DFT results

ordered Cd$_{0.5}$Zn$_{0.5}$S (space group P3m1) ((0001) biaxial strain, ε = +1.5%) was studied in HSE06@PBE, where its calculated E$_g$ equals 2.2 eV.
A two-dimensional (2D) nanosheet of ordered GeTe$_{0.75}$Se$_{0.25}$ was studied in GGA-PBE, where its calculated E$_g$ equals 0.9 eV.
TaVSe$_5$ (space group Pm) (under 3 GPa pressure) was studied in rev-vdW-DF2, where its calculated E$_g$ equals 0.0 eV.
A sheet of Sb2S3 (+2.25% biaxial strain in its plane) was studied in GGA-PBEsol, where its calculated E$_g$ equals 1.1 eV.
Within HSE, Ge3Hf3N8 (space group P-6) (+2% biaxial strain in the (0001) plane, other dimensions held) is found to have a calculated E$_g$ of 2.8 eV.
Within rev-vdW-DF2, FePtO$_3$ (space group Cmcm) (under 4 GPa pressure) is found to have a calculated E$_g$ of 0.0 eV.
Within GGA-PBE, NaSmS$_2$ (space group P4/mmm) is found to have a calculated E$_g$ of 0.0 eV.
Within rev-vdW-DF2, a two-dimensional (2D) nanosheet of TiMoTe$_4$ (uniaxially strained by +1% along a shortest lattice vector) is found to have a calculated E$_g$ of 0.0 eV.
Within GGA-PBEsol, MgZnSn2O6 (space group R3) is found to have a calculated E$_g$ of 2.0 eV.
LiBiSn$_2$O$_6$ (space group R3) (under 2 GPa pressure) was studied in HSE06@PBE, where its calculated E$_g$ equals 3.1 eV.
Within HSE, tetragonal perovskite lead titanate is found to have a calculated E$_g$ of 2.9 eV.
Within HSEsol, 2H-zinc sulfide (from an initial WZ structure) is found to have a calculated E$_g$ of 3.3 eV. Experimentally, ZnS (P63mc) has a band gap of 3.91 eV (2H, 2 K, gap at Gamma).
Within GW (G0W0@LDA), cubic perovskite cesium magnesium fluoride is found to have a calculated E$_g$ of 10.4 eV.
Within HSE06@PBE, Mg3ZnO4 (space group P4/mmm) is found to have a calculated E$_g$ of 4.6 eV.
Within GW (G0W0@PBE), NaO (space group Immm) (-2.4% biaxial strain in the (010) plane) is found to have a calculated E$_g$ of 5.0 eV.
Within HSE, Al2 Ga1 In1 N4 (space group No. 156) is found to have a calculated E$_g$ of 2.3 eV.
Within HSE, PbHgSe$_2$ (space group P-6m2) is found to have a calculated E$_g$ of 0.0 eV.
Fe$_2$PdZn (space group P4/mmm) was studied in r²SCAN (remark: not the ground state), where its calculated E$_g$ equals 0.0 eV.
Within PBE+D3, a two-dimensional (2D) nanosheet of Sb$_2$SSeI$_2$ (+1.5% in-plane biaxial strain) is found to have a calculated E$_g$ of 1.7 eV.
Within GGA-PBE, gallium nitride (space group P6$_3$/mmc) is found to have a calculated E$_g$ of 1.4 eV. Experimentally, GaN (wurtzite, P63mc) has a band gap of 3.4 eV (at Γ).
InS (space group C2/m) was studied in r2SCAN+rVV10, where its calculated E$_g$ equals 1.4 eV. As measured, InS (Pnnm) has a band gap of 1.9 eV (single crystal, 300 K, optical measurements).
Within DFT-LDA, CsKSe (space group F-43m) is found to have a calculated E$_g$ of 1.7 eV.
A two-dimensional (2D) nanosheet of GeBi$_2$Te$_4$ (+2% in-plane biaxial strain) was studied in HSE, where its calculated E$_g$ equals 0.5 eV.
PdNi$_2$Si$_3$ (space group P4mm) (+2% strain applied along the [100] axis) was studied in GGA-PBE, where its calculated E$_g$ equals 0.0 eV.
WSn$_3$S$_8$ (space group R-3m) ((0001) biaxial strain, ε = -1.6%) was studied in GGA-PBE, where its calculated E$_g$ equals 0.0 eV.
HfSnSe4 (space group P-3m1) was studied in GGA-PBE, where its calculated E$_g$ equals 0.3 eV.
dolomite-type MgCdC$_2$O$_6$ was studied in WC, where its calculated E$_g$ equals 3.4 eV.
CoNiCu$_2$ (space group P3m1) ((0001) biaxial strain, ε = -2%) was studied in GGA-PBE, where its calculated E$_g$ equals 0.0 eV.
Within GGA-PBEsol, TiGeO$_4$ (space group P6$_3$mc) is found to have a calculated E$_g$ of 4.4 eV.
Within MS2, Ge3Si (space group P3m1) (+3.6% shear strain between [1-100] and [0001]) is found to have a calculated E$_g$ of 0.4 eV.
Within r2SCAN0, BiSbSeTe$_2$ (space group Cm) ((001) biaxial strain, ε = +2%) is found to have a calculated E$_g$ of 1.2 eV.
copper aluminum ditelluride (space group P3m1) (under 6 GPa pressure) was studied in B3LYP, where its calculated E$_g$ equals 0.8 eV. In the lab, CuAlTe2 (I-42d) at ambient pressure shows a band gap of 2.06 eV.